Q: What does PET-OMAD-S (machine-learned potential) give for trigonal ordered Cd$_{0.5}$Zn$_{0.5}$S [No. 156] (-3% (11-20) biaxial strain, out-of-plane dimension fixed)?
A: The lowest optical phonon frequency at Γ (imaginary shown as negative) is 41.99 cm^-1.

In the lab, In0.5Al0.5N (alloy, wurtzite, P63mc) shows an optical gap of 2.56 eV (film, sputtered on sapphire, degenerate n-type 10^20-10^21 cm-3, Burstein-Moss shifted).
Task: estimate the GW (G0W0 from LDA) result for trigonal ordered In$_{0.5}$Al$_{0.5}$N [No. 156].
Answer: calculated E$_g$ 1.90 eV

Measurements on H2CdO2 (P-3m1) find a band gap of 4.45 eV (nanostructure, 40 nm, optical absorption).
Q: What does HSE06@PBE give for trigonal H$_2$CdO$_2$ [No. 164] (-2.4% equibiaxial strain in (0001))?
A: The calculated E$_g$ is 3.34 eV.

Q: What does PBE give for tetragonal NaScO$_2$ (sodium scandium oxide) [No. 141]?
A: The lowest optical phonon frequency at Γ (imaginary shown as negative) is 111.0 cm^-1.

Q: What does PBEsol give for tetragonal LiNiO$_2$ (lithium nickel oxide) [No. 123] (+1.5% (110) biaxial strain, out-of-plane dimension fixed)?
A: The magnetic moment is 0.00 μB/atom.

Task: estimate the r2SCAN result for monoclinic PtPdSi$_2$ (platinum palladium silicide) [No. 6].
Answer: mean distance d$_{avg}$ of the 10 nearest atoms from the Pd site 2.672 Å

Task: estimate the rigid-ion Morse (force field) result for GeSi2O6 [C222] (at 3 GPa).
Answer: volume 14.6 Å^3/atom

Task: estimate the PET-OMat-S (machine-learned potential) result for VSnS4 [Cmmm].
Answer: E$_{form}$ -0.42 eV/atom

Task: estimate the PBEsol result for LaPt2Si [R-3m] (-1% uniaxial strain along [11-20]).
Answer: strain averaged over the two transverse directions 0.374 %

Task: estimate the PBEsol result for trigonal ordered In$_{0.75}$Al$_{0.25}$P [No. 156].
Answer: volume 24.1 Å^3/atom

Q: What does MACE-MPA-0 (machine-learned potential) give for BaAl2TiO6 [P4/mmm]?
A: The G$_{VRH}$ is 81.08 GPa, the E$_{Hill}$ is 210.1 GPa, the elastic constant C$_{11}$ is 279.5 GPa, the elastic constant C$_{12}$ is 154.0 GPa, the elastic constant C$_{13}$ is 96.05 GPa and the elastic constant C$_{33}$ is 292.3 GPa.

In the lab, CaMnO3 (perovskite, Pnma) shows an ordered moment of 2.7 μB (for Mn, 97% of Mn as Mn4+).
Task: estimate the PBE result for CaMnO3 [Pnma] (spins alternating (001) planes).
Answer: maximum site-projected spin moment 2.581 Bohr magnetons and energy referenced to the solution from a ferromagnetic initial guess -47.94 meV per Mn atom

Task: estimate the MACE-MPA-0 (machine-learned potential) result for monoclinic Ir-Co compound IrCo$_2$ [No. 12].
Answer: B$_0$ 245 GPa

Q: What does PBE0 give for tetragonal PbTiO3 [P4mm]?
A: The calculated lowest direct bandgap is 4.616 eV.

As measured, GaAs (F-43m) has a volume of 22.59 Å³/atom (diffraction).
Task: estimate the PW91 result for zinc-blende GaAs [F-43m].
Answer: volume 23.7 Å^3/atom

Q: What does PBE give for orthorhombic Zn-Zr-Ni-In compound ZnZr$_2$NiIn [No. 65] (keeping the LiZr$_2$NiIn lattice)?
A: The near-Fermi-level density of states (DOS, window half-width ≈ 0.2 eV) is 0.596 states/eV per atom.

Q: What does PBEsol+SOC give for Cr3Ge [Pm-3m]?
A: The near-Fermi-level density of states (DOS, window half-width ≈ 0.2 eV) is 1.413 states/eV per atom and the Fermi velocity averaged over the Fermi surface is 2.320 10⁵ m/s.

Measurements on unstrained CoFe (phase not stated) find a density of 8031 kg/m³.
Task: estimate the PBEsol result for CoFe [Cmmm] (-3% biaxial strain in the (001) plane).
Answer: cell length a 2.705 Å, unit cell dimension b 3.881 Å, c 4.040 Å, density 8.986 g cm⁻³, mean NN distance 2.365 Å and shortest Co–neighbor distance in the first coordination shell 2.365 Å

In experiments on Li3CaMnN3 (R-3), a = 5.744, c = 18.56 Å (single crystal, 295 K, single-crystal X-ray diffraction).
Q: What does PBE give for rhombohedral Li$_3$CaMnN$_3$ (lithium calcium manganese nitride) [No. 148]?
A: The cell length a is 5.719 Å, the c is 18.51 Å, the density is 2.999 g cm⁻³ and the mean NN distance is 1.949 Å.

Q: What does PBE+D3(BJ) give for trigonal ReWSe$_3$Te [No. 156]?
A: The magnetic moment is 0.08 μB/atom.

Experimentally, CsO2 (I4/mmm) at ambient pressure has a highest zone-centre phonon of 1136 cm⁻¹ (single crystal, Raman).
Q: What does r2SCAN give for tetragonal cesium superoxide (under 6 GPa pressure) (remark: without LO-TO splitting)?
A: The highest optical phonon frequency at Γ is 1214 cm^-1.

Q: What does PET-OMat-S (machine-learned potential) give for KFeSe2 [C2/c] (+1.5% biaxial strain in the (001) plane) (remark: not the ground state)?
A: The total energy per atom referenced to zero strain is 1.013 meV atom⁻¹ and the average in-plane stress (tensile positive) is 0.381 GPa.

Task: estimate the PBE+SOC result for a freestanding sheet of SnZrSe$_3$Te (ε$_{biax}$ = +1.5% in plane).
Answer: near-Fermi-level density of states (DOS, window half-width ≈ 0.2 eV) 0.198 states/eV per atom

Task: estimate the PBE result for EuZn2CSe [P3m1] (-2% biaxial strain in the (0001) plane).
Answer: volume 17.8 Å^3/atom

Task: estimate the PBE result for Ta2S5 [Pmmn].
Answer: density 3.929 g cm⁻³, mean NN distance 2.271 Å, cell length a 4.606 Å, unit cell dimension b 14.53 Å, c 6.598 Å and smallest separation between any tantalum atom and another atom 2.147 Å

Q: What does PBE+U give for Na2Mn5Si4O14 [P1]?
A: The maximum site-projected spin moment is 4.620 Bohr magnetons.

Q: What does r2SCAN give for tetragonal BeLaSbO [No. 129]?
A: The m$_e$* is 0.33 mₑ.

Task: estimate the PBE result for monoclinic TlTi$_5$Se$_8$ (thallium titanium selenide) [No. 12] (under 2 GPa pressure).
Answer: near-Fermi-level density of states (DOS, window half-width ≈ 0.4 eV) 0.687 states/eV per atom

Task: estimate the MS2 result for orthorhombic CuGaCl$_4$ (copper gallium chloride) [No. 65] (under 8 GPa pressure).
Answer: calculated E$_g$ 0.62 eV

Task: estimate the PBE result for trigonal Cd$_5$HgS$_6$ (cadmium mercury sulfide) [No. 164].
Answer: calculated E$_g$ 0.00 eV

Q: What does EAM (force field) give for orthorhombic Ni-Au compound Ni$_3$Au [No. 44] (+1.5% equibiaxial strain in (010))?
A: The volume is 12.8 Å^3/atom.

Task: estimate the MACE-MPA-0 (machine-learned potential) result for orthorhombic W$_2$Nb$_2$C$_3$N [No. 42].
Answer: volume 10.8 Å^3/atom